Computed values

[PBEsol] PbVGe2 (lead vanadium germanide) [P4/mmm]: density ρ = 7.282 g/cm³, average nearest-neighbor distance ⟨d_NN⟩ = 2.597 Å, cell length a = 4.848 Å, cell parameter along the c axis = 3.914 Å, average V-site bond length (4 nearest neighbors) = 2.424 Å
[PBEsol] NiAs-type titanium monotelluride [P63/mmc]: density ρ = 7.140 g/cm³, average nearest-neighbor distance ⟨d_NN⟩ = 2.759 Å, cell length a = 3.611 Å, cell parameter along the c axis = 7.227 Å, average Te-site bond length (6 nearest neighbors) = 2.759 Å; vs expt.: a = 3.842, c = 6.403 Å (hexagonal)
[PBEsol] fluorite-type Al2Pt: density ρ = 8.037 g/cm³, average nearest-neighbor distance ⟨d_NN⟩ = 2.557 Å, cell length a = 5.904 Å, average Pt-site bond length (8 nearest neighbors) = 2.557 Å; vs expt.: density = 7.963 g/cm³ (X-ray), a = 5.92 Å (cF12)
[PBEsol] ordered Ca0.5Sr0.5TiO3 [Fm-3m]: density ρ = 4.573 g/cm³, average nearest-neighbor distance ⟨d_NN⟩ = 2.096 Å, cell length a = 7.742 Å, average Ca-site bond length (12 nearest neighbors) = 2.737 Å
[r²SCAN] ordered SiS0.25Se1.75 [C2]: density ρ = 3.717 g/cm³, average nearest-neighbor distance ⟨d_NN⟩ = 2.253 Å, cell length a = 10.74 Å, unit-cell edge length b = 5.880 Å, cell parameter along the c axis = 10.85 Å, conventional-cell β = 114.7 °
[PBEsol] CaLa2ZrO6 (calcium lanthanum zirconium oxide) [P21/c]: density ρ = 5.875 g/cm³, average nearest-neighbor distance ⟨d_NN⟩ = 2.154 Å, cell length a = 8.279 Å, unit-cell edge length b = 5.771 Å, cell parameter along the c axis = 5.976 Å, conventional-cell β = 90.11 °
[r²SCAN] NaLaPb2O6 (sodium lanthanum lead oxide) [I-42m]: density ρ = 7.715 g/cm³, average nearest-neighbor distance ⟨d_NN⟩ = 2.234 Å, cell length a = 5.807 Å, cell parameter along the c axis = 8.582 Å, average Pb-site bond length (6 nearest neighbors) = 2.154 Å
[PBEsol] ordered Mg0.75Zn0.25S [Pm-3m], at 6 GPa: density ρ = 3.475 g/cm³, average nearest-neighbor distance ⟨d_NN⟩ = 2.516 Å, d_min(Zn–any atom) = 2.516 Å
[PBE] rock-salt rubidium iodide [Fm-3m], at 1 GPa: density ρ = 3.657 g/cm³, average nearest-neighbor distance ⟨d_NN⟩ = 3.640 Å, d_min(Rb–any atom) = 3.640 Å; vs expt.: RbI (rock salt, Fm-3m) at ambient pressure: density = 3.551 g/cm³ (single crystal, 295 K, X-ray)
[r²SCAN] ordered CdSi0.75Ge0.25N2 [P1]: density ρ = 6.106 g/cm³, average nearest-neighbor distance ⟨d_NN⟩ = 1.881 Å, cell length a = 5.301 Å, unit-cell edge length b = 5.442 Å, cell parameter along the c axis = 6.774 Å, average Cd-site bond length (4 nearest neighbors) = 2.281 Å
[PBEsol] Co2SiO4 (cobalt orthosilicate) [Fd-3m], +1.6% (110) biaxial strain: density ρ = 5.237 g/cm³, average nearest-neighbor distance ⟨d_NN⟩ = 1.777 Å, min. Co–1NN distance = 2.065 Å, first-shell Co bond distance (max.) = 2.109 Å, lattice strain perpendicular to the (110) planes = -1.549 %; vs expt.: unstrained Co2SiO4 (spinel, Fd-3m): density = 5.17 g/cm³
[PBEsol] La2TiInO6 [R-3]: density ρ = 6.842 g/cm³, average nearest-neighbor distance ⟨d_NN⟩ = 2.100 Å, cell length a = 5.807 Å, cell parameter along the c axis = 13.38 Å, average In-site bond length (6 nearest neighbors) = 2.153 Å
[PBEsol] ordered Co2Sb0.75As0.25 [P4mm]: density ρ = 9.448 g/cm³, average nearest-neighbor distance ⟨d_NN⟩ = 2.445 Å, cell length a = 3.684 Å, cell parameter along the c axis = 11.81 Å, first-shell ⟨d⟩ at the Co site = 2.547 Å
[PBEsol] Cu-Pt compound CuPt7 [Fm-3m], +0.5% [110] uniaxial strain: density ρ = 20.23 g/cm³, average nearest-neighbor distance ⟨d_NN⟩ = 2.744 Å, min. Pt–1NN distance = 2.744 Å, first-shell Pt bond distance (max.) = 2.760 Å, strain averaged over the two transverse directions = -0.178 %; vs expt.: unstrained CuPt7 (kitagohaite, Ca7Ge type, Fm-3m): density = 19.958 g/cm³ (calculated from X-ray cell)
[PBEsol] γ-copper(I) chloride, -1% [001] uniaxial strain: density ρ = 4.434 g/cm³, average nearest-neighbor distance ⟨d_NN⟩ = 2.292 Å, min. Cl–1NN distance = 2.292 Å, first-shell Cl bond distance (max.) = 2.292 Å, strain averaged over the two transverse directions = 0.451 %; vs expt.: unstrained CuCl (cubic, F-43m): density = 4.14 g/cm³ (298 K)
[PBEsol] Se (selenium) [Pmma]: density ρ = 6.008 g/cm³, average nearest-neighbor distance ⟨d_NN⟩ = 2.662 Å, cell length a = 7.866 Å, unit-cell edge length b = 2.782 Å, cell parameter along the c axis = 3.990 Å, average Se-site bond length (6 nearest neighbors) = 2.797 Å; vs expt.: Se (phase not stated): density = 4.79 g/cm³ (one of several solid forms)
[PBEsol] Li-Ag-Cd compound Li2AgCd [F-43m]: density ρ = 5.762 g/cm³, average nearest-neighbor distance ⟨d_NN⟩ = 2.798 Å, cell length a = 6.463 Å, average Cd-site bond length (8 nearest neighbors) = 2.798 Å
[PBEsol] Hf-Ta compound HfTa [Cm]: density ρ = 15.29 g/cm³, average nearest-neighbor distance ⟨d_NN⟩ = 2.837 Å, cell length a = 10.71 Å, unit-cell edge length b = 3.356 Å, cell parameter along the c axis = 6.895 Å, conventional-cell β = 109.0 °
[PBEsol] InGaSe3 (indium gallium selenide) [P63/mmc]: density ρ = 5.688 g/cm³, average nearest-neighbor distance ⟨d_NN⟩ = 2.582 Å, cell length a = 4.186 Å, cell parameter along the c axis = 16.22 Å, first-shell ⟨d⟩ at the Se site = 2.667 Å
[PBE] LuScSi2O7 [C2]: density ρ = 4.739 g/cm³, average nearest-neighbor distance ⟨d_NN⟩ = 1.744 Å, cell length a = 6.697 Å, unit-cell edge length b = 8.743 Å, cell parameter along the c axis = 4.753 Å, conventional-cell β = 102.2 °
[PBEsol] cubic titanium carbide, +0.75% (001) biaxial strain: density ρ = 4.964 g/cm³, average nearest-neighbor distance ⟨d_NN⟩ = 2.140 Å, min. C–1NN distance = 2.140 Å, first-shell C bond distance (max.) = 2.163 Å, lattice strain perpendicular to the (001) planes = -0.340 %; vs expt.: unstrained TiC (face centered cubic, Fm-3m): density = 4.92 g/cm³
[PBEsol] B2 MgGd: density ρ = 5.582 g/cm³, average nearest-neighbor distance ⟨d_NN⟩ = 3.274 Å, cell length a = 3.780 Å, average Gd-site bond length (8 nearest neighbors) = 3.274 Å; vs expt.: density = 5.442 g/cm³ (CsCl type, powder, 302 K, X-ray diffraction), a = 3.824 Å (diffraction)
[PBE] ordered CuIn0.5Ga0.5Se2 [Aem2]: density ρ = 5.380 g/cm³, average nearest-neighbor distance ⟨d_NN⟩ = 2.449 Å, cell length a = 8.164 Å, unit-cell edge length b = 8.189 Å, cell parameter along the c axis = 11.59 Å
[PBE] rutile tantalum dioxide [P42/mnm]: density ρ = 9.836 g/cm³, average nearest-neighbor distance ⟨d_NN⟩ = 2.024 Å, cell length a = 4.997 Å, cell parameter along the c axis = 2.880 Å, average Ta-site bond length (6 nearest neighbors) = 2.065 Å; vs expt.: density = 10 g/cm³ (tetragonal, 298 K), a = 4.709, c = 3.065 Å (tetragonal)
[r2SCAN+D3(BJ)] HgBr [I4/mmm]: density ρ = 7.663 g/cm³, average nearest-neighbor distance ⟨d_NN⟩ = 2.589 Å, cell length a = 4.640 Å, cell parameter along the c axis = 11.29 Å, first-shell ⟨d⟩ at the Br site = 2.589 Å; vs expt.: density = 7.51 g/cm³, a = 4.66, c = 11.12 Å (HgCl type)
[PBEsol] seifertite (silica): density ρ = 4.310 g/cm³, average nearest-neighbor distance ⟨d_NN⟩ = 1.769 Å, cell length a = 4.083 Å, unit-cell edge length b = 5.043 Å, cell parameter along the c axis = 4.497 Å, average Si-site bond length (6 nearest neighbors) = 1.788 Å; vs expt.: density = 4.3 g/cm³ (seifertite), a = 4.099, b = 5.018, c = 4.547 Å (powder, on the paper's own axes)
[PBEsol] SnSrTi2O6 (tin strontium titanium oxide) [Amm2]: density ρ = 5.452 g/cm³, average nearest-neighbor distance ⟨d_NN⟩ = 1.974 Å, cell length a = 7.747 Å, unit-cell edge length b = 5.537 Å, cell parameter along the c axis = 5.652 Å, average Sn-site bond length (12 nearest neighbors) = 2.812 Å
[PBE] ZrSn2TiO8 [I-4]: density ρ = 6.111 g/cm³, average nearest-neighbor distance ⟨d_NN⟩ = 1.971 Å, cell length a = 5.063 Å, cell parameter along the c axis = 10.69 Å, average Ti-site bond length (4 nearest neighbors) = 1.877 Å
[PBE+D3(BJ)] LaBiN2Br2 [Pmm2]: density ρ = 5.780 g/cm³, average nearest-neighbor distance ⟨d_NN⟩ = 2.513 Å, cell length a = 3.951 Å, unit-cell edge length b = 4.308 Å, cell parameter along the c axis = 9.040 Å, average Bi-site bond length (4 nearest neighbors) = 2.294 Å
[r²SCAN] HfSi7C8 [Pm]: density ρ = 4.446 g/cm³, average nearest-neighbor distance ⟨d_NN⟩ = 1.895 Å, cell length a = 5.449 Å, unit-cell edge length b = 3.135 Å, cell parameter along the c axis = 10.30 Å, conventional-cell β = 90.35 °
[PBEsol] InLiO [P4/mmm]: density ρ = 5.787 g/cm³, average nearest-neighbor distance ⟨d_NN⟩ = 2.147 Å, cell length a = 2.981 Å, cell parameter along the c axis = 4.447 Å, average Li-site bond length (2 nearest neighbors) = 2.108 Å
[PBE] ordered Al0.5In0.5 [Pm-3m]: density ρ = 5.226 g/cm³, average nearest-neighbor distance ⟨d_NN⟩ = 3.082 Å, cell length a = 3.558 Å, d_min(In–any atom) = 3.082 Å